Calculated properties

formula & symmetry & system & method & result & measured \\
\hline
LiBC & #194 & - & r2SCAN & lattice constant a 2.740 Å & a = 2.75, c = 7.05 Å (hexagonal layered, powder, laboratory X-ray diffraction) \\
MoVS3Te & #156 & - & rVV10 & lattice constant a 3.314 Å; c lattice constant 25.27 Å & - \\
MnNi6Zn & #123 & Cu_Zn defect, 1 out of 4 & PBEsol & lattice constant a 4.970 Å; c lattice constant 3.488 Å; average nearest-neighbor distance at the 12-coordinate dopant site 2.473 Å; relative change in volume per atom -0.268 % & - \\
Co2NiAl & R3m & Zn substituting for Al (next to 6 Al and 6 Co), 25% Zn & PBEsol & lattice constant a 2.549 Å; c lattice constant 47.47 Å; average nearest-neighbor distance at the 12-coordinate dopant site 2.550 Å; relative change in volume per atom -0.194 % & - \\